compound & symmetry & case & functional & result & measured \\
\hline
rhombohedral MnZn$_3$Te$_4$ & R3m & - & r²SCAN & largest atomic moment 4.33 μB; magnetisation 0.00 T; lead of parallel spins over the best other order -94 meV per magnetic atom & - \\
triclinic P$_4$S$_5$I$_2$ & P1 & - & r²SCAN & net moment 0.00 μB/atom & - \\
spinel cobalt ferrite & - & - & r2SCAN+U & density 5.16 g/cm³; energy above competing phases 14 meV/atom & density = 5.3 g/cm³ (literature input to plate model) \\
hexagonal Co$_3$Th$_7$ & P6$_3$mc & - & GGA-PBE & volume 25.5 Å³/atom & volume = 25.82 Å³/atom (diffraction) \\
monoclinic Sc$_4$N$_2$S$_3$ & C2/m & compare: mixture & LDA & volume in LDA 16.45 Å³ per atom; formation energy in LDA -2.088 eV per atom & - \\
cubic PtCs$_2$At$_6$ & Fm-3m & - & r2SCAN+rVV10 & density 7.37 g/cm³; energy above competing phases -42 meV/atom & - \\
tetragonal tungsten thiotetrachloride & I4 & - & GGA-PBE & volume 39.2 Å³/atom & WSCl4 (P-1): volume = 26.27 Å³/atom (diffraction) \\
Nb2Ni3Ge & P63/mmc & - & r²SCAN & largest atomic moment 0.59 μB; magnetisation 0.45 T; size of the spin polarisation at Fermi level 9 %; lead of parallel spins over the best other order 32 meV per magnetic atom & - \\